We ran rVV10 on Mo2W2Se7S in Cm (-1.5% uniaxial strain along [001], other dimensions held) (remark: without LO-TO splitting) and found that its ω_max(Γ) is 388 cm-1.
When WCoPt in Imm2, #44 (uniaxial [010] strain of +1%) is calculated with PBEsol (remark: without LO-TO splitting), the ω_max(Γ) is 232 cm-1.
We ran HSE06 on V5Pd in Cmmm, #65 (remark: without LO-TO splitting) and found that its ω_max(Γ) is 303 cm-1.
When Y5Si2O12 in C2/m, #12 is calculated with PBEsol (remark: without LO-TO splitting), the ω_max(Γ) is 702 cm-1.
When palladium ditelluride (PdTe2) in Pnnm, #58 is calculated with PBEsol (remark: without LO-TO splitting), the ω_max(Γ) is 161 cm-1.
Experimentally, ZnTe (zinc blende, F-43m) has a highest zone-centre phonon of 177 cm⁻¹ (single crystal, 300 K, off-resonance Raman). We ran PBEsol on zinc telluride (ZnTe) in P63mc, #186 (remark: without LO-TO splitting) and found that its ω_max(Γ) is 203 cm-1.
We ran PBEsol on Pb7Se5Te2 in R-3m, #166 (remark: without LO-TO splitting) and found that its ω_max(Γ) is 143 cm-1.
We ran PET-MAD-S 1.6 (machine-learned potential) on MoSi2-type Zr2Pd in I4/mmm (+3% shear strain between [110] and [001]) (remark: without LO-TO splitting) and found that its ω_max(Γ) is 209 cm-1.
We ran PET-MAD-S 1.6 (machine-learned potential) on MgLaAg2Cu2 in P-3m1, #164 (remark: without LO-TO splitting) and found that its ω_max(Γ) is 214 cm-1.
When Fe2O5 in C2/m, #12 is calculated with r2SCAN (remark: not the ground state; doubtful; without LO-TO splitting), the ω_max(Γ) is 724 cm-1.
When RbK2ReO4 in I-4, #82 ((001) biaxial strain, ε = -0.8%) is calculated with r2SCAN (remark: without LO-TO splitting), the ω_max(Γ) is 866 cm-1.
When cadmium selenide (CdSe) in R3m, #160 (lattice parameters set to CdS values) is calculated with r2SCAN (remark: without LO-TO splitting), the ω_max(Γ) is 232 cm-1.
As measured, AlAs (F-43m) has a highest zone-centre phonon of 363 cm⁻¹ (zinc blende, Raman). We ran PBEsol+D4 on aluminum arsenide (AlAs) (remark: without LO-TO splitting) and found that its ω_max(Γ) is 360 cm-1.
When Ti4TaCo3 in P4/mmm, #123 (uniaxial [110] strain of +1.6%) is calculated with HSE06 (remark: without LO-TO splitting), the ω_max(Γ) is 326 cm-1.
We ran r2SCAN on Na4BaP2 in R-3m, #166 (lattice parameters set to Na4RaP2 values) (remark: without LO-TO splitting) and found that its ω_max(Γ) is 242 cm-1.
When CsTlO2 in R3m, #160 is calculated with PBEsol (remark: without LO-TO splitting), the ω_max(Γ) is 399 cm-1.
We ran GFN1-xTB (tight binding) on WMo3Se8 in P-6m2 (-0.75% uniaxial strain along [11-20]) (remark: doubtful: it relaxed to a cell whose proportions differ from the given one's by over 8%; without LO-TO splitting) and found that its ω_max(Γ) is 303 cm-1.
When Ba3CaFe2O9 in P-3m1, #164 is calculated with PBEsol (remark: without LO-TO splitting), the ω_max(Γ) is 746 cm-1.
When Ag2InBS4 in I-4, #82 is calculated with PET-OMat-S (machine-learned potential) (remark: without LO-TO splitting), the ω_max(Γ) is 585 cm-1.
We ran HSE06 on BaPdInAl2 in I4mm (remark: without LO-TO splitting) and found that its ω_max(Γ) is 234 cm-1.
When ordered MgBr0.5I1.5 in Pm, #6 (uniaxial [010] strain of +3%) is calculated with r2SCAN+D3(BJ) (remark: without LO-TO splitting), the ω_max(Γ) is 269 cm-1.
When AgBGeO4 in I-4, #82 is calculated with PET-OMAD-S (machine-learned potential) (remark: without LO-TO splitting), the ω_max(Γ) is 902 cm-1.
We ran r2SCAN on Ga3Al2Bi3Sb2 in C2, #5 ((001) biaxial strain, ε_∥ = +2.4%, ε_⊥ = 0) (remark: without LO-TO splitting) and found that its ω_max(Γ) is 279 cm-1.
We ran LDA on MgY3N in Pm-3m, #221 (remark: without LO-TO splitting) and found that its ω_max(Γ) is 370 cm-1.
When silver(III) oxide (Ag2O3) in Fdd2, #43 ((100) biaxial strain, ε_∥ = -3%, ε_⊥ = 0) is calculated with r2SCAN (remark: without LO-TO splitting), the ω_max(Γ) is 618 cm-1.
When Pt2Al in Cmc21, #36 is calculated with HSE06 (remark: without LO-TO splitting), the ω_max(Γ) is 359 cm-1.
We ran HSE06 on Na2InAsI6 in R3, #146 (remark: without LO-TO splitting) and found that its ω_max(Γ) is 156 cm-1.
We ran PET-OMat-S (machine-learned potential) on BaAg2Si2 in I4/mmm (remark: without LO-TO splitting) and found that its ω_max(Γ) is 352 cm-1.
When Ba2SnPbO6 in C2/m, #12 (uniaxial [100] strain of +2%) is calculated with r2SCAN (remark: without LO-TO splitting), the ω_max(Γ) is 680 cm-1.
When pyrite-type ruthenium disulfide is calculated with r2SCAN (remark: without LO-TO splitting), the ω_max(Γ) is 430 cm-1.
When ordered Cs0.5K1.5AuAs in Pm, #6 is calculated with r2SCAN (remark: without LO-TO splitting), the ω_max(Γ) is 208 cm-1.
When LaAsTe in P4/nmm is calculated with r2SCAN (remark: without LO-TO splitting), the ω_max(Γ) is 161 cm-1.